crystal  symmetry  system  method  volume [Å³/atom]  measured
rock salt ZrN  Fm-3m  -  r²SCAN+rVV10  12  volume = 11.99 Å³/atom (diffraction)
NaTiNI  R3m  -  DFT (PBEsol)  18  -
CaRuO2S  P4/mmm  -  MACE-MPA-0 (machine-learned potential)  16  -
YSc2AlN4  I4/mmm  -  r²SCAN+D3(BJ)  11  -
InVO3  R32  -  DFT (PBE)  12  -
ordered In0.25Ga0.25Al0.5Sb  Cm  uniaxial strain ε = +1% along [001]  PET-OMat-S (machine-learned potential)  32  -
β-LiAg  Pm-3m  uniaxial strain ε = -2% along [110]  vdW-DF-C09  15  unstrained LiAg (Pm-3m): volume = 15.90 Å³/atom (diffraction)
Fe5Co2PdNi2  P4/mmm  at 6 GPa  EAM (force field)  11  -